| Compound | Symmetry | System | Method | Remark | Net magnetic moment [μB per atom] | observed |
|---|---|---|---|---|---|---|
| MnIrCoSn | F-43m | - | optB88-vdW | - | 1.25 | - |
| UCuAs2 | P4/nmm | - | r2SCAN | - | 0.58 | net moment = 0.318 μB/atom (by magnetic measurements, on a single crystal) |
| Fe2Pt | C2/m | - | LDA | - | 1.69 | - |
| ZrPt5Co2 | I4/mmm | - | r2SCAN | - | 0.63 | - |
| Ni8Mg | I4/mmm | on the lattice of Ni8Al | HISS | - | 0.62 | - |
| PtCo4Pd | P3m1 | - | SCAN+rVV10 | - | 1.33 | - |
| GdPtPO | P4/nmm | - | HSE06 | - | 1.75 | - |
| AlCo2 | Fd-3m | - | r2SCAN | - | 1.11 | - |
| D019 MoCo3 | P63/mmc | - | PBEsol | - | 0.19 | - |
| Co2Pt3Ni2 | I4mm | +2.4% uniaxial strain along [110], other dimensions held | HSE06 | doubtful: the cell isn't fully relaxed | 1.04 | - |
| NdAuIn3 | I4mm | on the lattice of NdCuIn3 | HSE06 | - | 0.62 | - |
| Ta4Co7Ag | R-3m | -3% uniaxial strain along [1-100] | HSE06 | - | 1.32 | - |
| CoNi2Zn | P4/mmm | - | AM05 | - | 0.60 | - |
| CrCu2Pd | Fm-3m | - | r2SCAN | not the ground state | 1.10 | - |
| Mn2CoGe | F-43m | - | PBEsol+SOC | doubtful: the result may owe much to the strain of another method's geometry | 0.73 | saturation moment per atom = 0.7475 μB (polycrystal, 5 K, SQUID) |
| Co4Al3Si | P4/mmm | - | r2SCAN | - | 0.20 | - |